Simulation summary

Crystal & Symmetry & Case & lab value & Functional & Remark & Maximum local spin moment [μB] \\
\hline
K2MgMnF6 & C2/m & (110) surface, 12.4 Å film & - & HSE03 & - & 4.238 \\
CrPS4 & C2/m & sheet, 1 layer & - & DFT (LDA) & - & 3.116 \\
LiHFePO$_5$ & P-1 & neutral O vacancy (site 1 of 5), 36-site supercell & - & DFT (PBE) & not the ground state & 3.845 \\
GaAl$_2$N$_3$ & P3m1 & neutral Al vacancy (site 1 of 2), 24-site supercell & - & DFT (r2SCAN) & - & 0.542 \\
VSnS$_4$ & P2/m & - & - & DFT (LDA) & - & 0.519 \\
LiCr$_3$O$_8$ & Pnnm & - & - & DFT (r2SCAN) & not the ground state & 2.302 \\
RbAuSe & Cmcm & neutral Au-on-Se antisite, under +1.6% of biaxial strain in the (100) plane, 24-atom cell & - & DFT (PBEsol) & - & 0.165 \\
CeFeSi & P4/nmm & (100) surface, 4.0 Å film & - & DFT (PBE) & - & 0.278 \\
tetragonal tungstic oxide & P4/nmm & Nb replacing W, with 25% niobium & - & PBEsol0 & - & 0.153 \\
lithium chromite & C2/m & - & LiCrO2 (R-3m): ordered moment = 2.68 μB (for Cr, neutron diffraction) & DFT (PBE) & - & 2.292 \\
MoOS & F-43m & (110) surface, d$_{slab}$ = 5.9 Å & - & DFT (PBE) & doubtful & 1.639 \\
hafnium zirconate & P-4m2 & neutral Zr vacancy, 24-site supercell & - & DFT (PBEsol) & doubtful & 0.607 \\
InAlN$_2$ & P3m1 & C replacing N (next to 4 Al), with 6.25% carbon & - & DFT (LDA) & - & 0.484 \\
Sc$_3$InGa$_2$N$_6$ & Cm & Pb replacing In, site fraction 1/4 & - & DFT (r2SCAN) & - & 0.146 \\
copper iron tin sulfide & Fmm2 & - & - & PBE0 & - & 3.283 \\
Hf$_3$ZrO$_8$ & Amm2 & Nb replacing Hf (site 1 of 2), site fraction 1/6 & - & DFT (r2SCAN) & doubtful: two programs disagree under PBEsol & 0.767 \\
CdCl2-type nickel dichloride & - & at a (0001) biaxial strain of -2% & unstrained NiCl2 (CdCl2 type, R-3m): ordered moment = 2.11 μB (for Ni) & WC & - & 1.447 \\
NaCuO & I4/mmm & Co replacing Cu, site fraction 1/12 & - & PW91 & - & 1.739 \\
InHF$_2$ & P4/mmm & O replacing F, with 6.25% oxygen & - & DFT (PBE) & doubtful & 0.717 \\
α-titanium(III) chloride & - & free-standing 2D crystal, 2-layer & - & DFT (r2SCAN) & - & 0.880 \\
Cs$_2$RbTaO$_8$ & I-42m & As replacing O (7-fold site), site fraction 1/16 & - & DFT (LDA) & doubtful & 0.128 \\
Zr3VN4 & Cmmm & - & - & hybrid DFT (HSE06) & - & 1.833 \\
CdI2-type manganese diiodide & - & free-standing 2D crystal, 1L & - & HSEsol & not the ground state & 4.520 \\
tetragonal scheelite bismuth orthovanadate & - & Cl replacing O, with 3.12% chlorine & - & DFT (r2SCAN) & doubtful: differences from other cells or methods may come from unequal k-meshes, smearings or other settings & 0.688 \\
MnBi$_2$Te$_4$ & R-3m & - & ordered moment = 4.04 μB (for Mn, 10 K, neutron powder diffraction) & TPSS & - & 4.188 \\
ZrTi$_3$O$_8$ & C222 & neutral Ti vacancy (site 2 of 2), 36-site supercell & - & AM05 & - & 0.934 \\
Bi$_2$InSbS$_2$Te$_4$ & - & Mg replacing Bi (site 2 of 2) in a sheet, site fraction 1/4 & - & DFT (r2SCAN) & - & 0.105 \\
InCr$_3$O$_4$Cl$_4$ & Pmm2 & free-standing 2D crystal, 2-layer & - & LDA+U & - & 2.981 \\
MgZn$_3$Te$_4$ & P-43m & neutral Mg vacancy, 32-site supercell & - & HSEsol & - & 0.188 \\
CrGaS$_2$Br$_2$ & Pmm2 & free-standing 2D crystal, 2-layer & - & DFT (LDA) & - & 3.099 \\
CoNb2O6 & C2/m & - & - & PW91+U & - & 2.747 \\
SmScIr4 & F-43m & - & - & DFT (PBEsol) & - & 5.266 \\